When Pr₂CN₂O₂ in P3̄m1 is calculated with DFT-PBEsol (remark: doubtful: the cell may not be fully relaxed), the mean atomic volume is 15 A^3/atom.
We ran DFT-r2SCAN on molybdenum monophosphide in Cmcm and found that its mean atomic volume is 14 A^3/atom. In experiments on MoP (P-6m2), the volume is 14.35 Å³/atom (diffraction).